Simulation summary

QSGW predicts that chalcopyrite LiGaTe2 [I-42d] (on the r2SCAN+rVV10 structure) has a calculated E_gap of 3.36 eV. In the lab, LiGaTe2 (I-42d) shows a band gap of 2.31 eV (chalcopyrite).
PBE+D3 predicts that CsSbSe₂ [P2₁/c] has a lattice parameter along the a axis of 7.614 Å, a lattice parameter b of 10.114 Å, a c of 7.482 Å and a unit cell parameter beta of 102.59 deg.
BLYP gives 2H-WSe2 [P63/mmc] (remark: it relaxed far from the starting structure; without LO-TO splitting) a highest optical phonon frequency at Γ of 281 cm^-1. Measurements on it find a highest zone-centre phonon of 310 cm⁻¹ (resonant Raman scattering).
vdW-DF3-opt2 gives monoclinic KClO₃ [P2₁/m] an E_f of -0.87 eV per atom. Measurements on it find a formation enthalpy of -95.1 kcal/mol (single crystal, 298 K).
revPBE gives wolframite-type MnMoO4 [P2/c] (remark: of the electrons alone, at long wavelengths) a refractive index (RI) of 3.11 and a Δn of 0.666. In the lab, MnMoO4 (C2/m) shows a refractive index of 2.11 (mean index, strongly birefringent).
revPBE predicts that YGG (Y₃Ga₅O₁₂) (remark: of the electrons alone, at long wavelengths) has a refractive index (RI) of 2.04 and a Δn of 0.000. Experiment gives it a refractive index of 1.93 (single crystal, at 633 nm).
PBE0 predicts that ThCr2Si2-type BaPd₂As₂ has a cell volume per atom of 20.9 A^3/atom.
DFT (r2SCAN) gives rutile ZnF₂ [P4₂/mnm] a shear modulus of a randomly oriented polycrystal of 37.5 GPa, an isotropic Young's modulus of 102 GPa, an isotropic Poisson's ratio of 0.355, a c11 of 133 GPa, a c12 of 104 GPa and a c13 of 97.6 GPa. In the lab, it shows a shear modulus of 39.4 GPa, a Poisson's ratio of 0.334 (rutile, 296 K, Hill average from single-crystal elastic constants, ultrasonic pulse), a C11 of 125.5 GPa, a C12 of 91.8 GPa and a C13 of 83 GPa.
r2SCAN+rVV10 gives Pb₃Bi(PO₄)₃ [Cc] a cell volume per atom of 14.6 A^3/atom.
BLYP gives chalcopyrite ZnGeAs₂ [I-42d] an E_f of -0.18 eV per atom. As measured, it has a formation enthalpy of -73.2 kJ/mol.
hybrid DFT (HSE06) predicts that ZnSb2O6 [P42/mnm] has a calculated min. direct gap of 2.85 eV. Measurements on it find a band gap of 3.35 eV (powder, UV-vis diffuse reflectance).
an optimally tuned hybrid with spin-orbit coupling predicts that CaZn₂N₂ [P-3m1] (on the r2SCAN structure) has a calculated min. direct gap of 1.82 eV. Measurements on it find a band gap of 1.9 eV (crystalline CaZn2N2, powder, 300 K, optical absorption).
r2SCAN0 gives c-Zr₃N₄ a calculated E_gap of 2.51 eV. Experimentally, Zr3N4 (I-43d) has a band gap of 1.6 eV (cubic Th3P4 type, direct; spectroscopy combined with theory, soft X-ray spectroscopy).
DFT-PBEsol predicts that bixbyite In2O3 [Ia-3] has an E_f of -1.66 eV per atom. As measured, it has a formation enthalpy of -930.9 kJ/mol (298 K).
DFT-PBE gives tetragonal CdP₂ a cell volume per atom of 23.9 A^3/atom. Experiment gives it a volume of 23.04 Å³/atom (diffraction).
r2SCAN+D4 gives CoTiO₃ [R-3] a cell volume per atom of 10.1 A^3/atom. Experiment gives CoTiO3 (R-3) a volume of 10.27 Å³/atom (diffraction).
revPBE+D3 gives BaV₆O₁₁ [P6₃/mmc] a calculated E_gap of 0.00 eV.
r2SCAN+rVV10 gives NaCl-type SrO a lattice parameter along the a axis of 5.140 Å. Experimentally, it has a = 5.14 Å.
r2SCAN+D4 gives sulvanite Cu₃NbS₄ a calculated min. direct gap of 2.26 eV.
BLYP predicts that α-InCl [P2₁3] (remark: it relaxed far from the starting structure) has an E_f of -1.03 eV per atom. Measurements on it find a formation enthalpy of -44.5 kcal/mol, or -0.965 eV/atom (298 K).
G₀W₀@HSE06 gives Hg₇InS₆Cl₅ [P-1] (on the r2SCAN+rVV10 structure) a calculated min. direct gap of 3.07 eV.
r2SCANh predicts that AlB2-type MnB2 [P6/mmm] has a cell volume per atom of 8.2 A^3/atom. As measured, it has a volume of 7.92 Å³/atom (diffraction).
r2SCAN+U gives ZnCr2O4 [Fd-3m] a bulk modulus of 199 GPa. Experimentally, it has a bulk modulus of 183.1 GPa (spinel).
DFT (r2SCAN) predicts that dreyerite (BiVO₄) has a c33 of 288 GPa, a c44 of 38.0 GPa and a c66 of 9.6 GPa.